Simulation summary

zinc-blende ZnO, +2% biaxial strain in the (001) plane by DFT-PBEsol -> V/N 11.9 Å³ per atom; vs experiment: unstrained ZnO (P63mc): volume 11.90 Å³/atom (293 K, diffraction)
NiAs-type lanthanum monoiodide by DFT-PBEsol -> V/N 31.3 Å³ per atom; vs experiment: volume 32.46 Å³/atom (diffraction)
Na2O [Fm-3m] by DFT-PBEsol -> V/N 14.0 Å³ per atom; vs experiment: volume 14.25 Å³/atom (diffraction)
B2NP [Amm2], -1.5% uniaxial strain along [100] by r2SCAN+rVV10 -> V/N 10.4 Å³ per atom
YRu₂Si₂ (yttrium ruthenium silicide) [No. 139] by DFT (LDA) -> V/N 15.9 Å³ per atom
purple gold (AuAl₂) by PET-OMat-S (machine-learned potential) -> V/N 18.5 Å³ per atom; vs experiment: volume 18.00 Å³/atom (diffraction)
niobium (Nb) by WC -> V/N 17.7 Å³ per atom; vs experiment: volume 18.56 Å³/atom (diffraction)
B1 strontium telluride, at 4 GPa by PBE+D3 -> V/N 33.5 Å³ per atom
rock-salt cesium chloride by DFT (r2SCAN) -> V/N 42.9 Å³ per atom; vs experiment: volume 43.24 Å³/atom (diffraction)
Li3Sb [Fm-3m], +1.6% biaxial strain in the (001) plane by DFT (r2SCAN) -> V/N 17.7 Å³ per atom; vs experiment: unstrained Li3Sb (Fm-3m): volume 17.64 Å³/atom (diffraction)
antifluorite sodium telluride by DFT-PBEsol -> V/N 31.6 Å³ per atom; vs experiment: volume 32.60 Å³/atom (diffraction)
WTiN (tungsten titanium nitride) [No. 160] by DFT-PBEsol -> V/N 11.9 Å³ per atom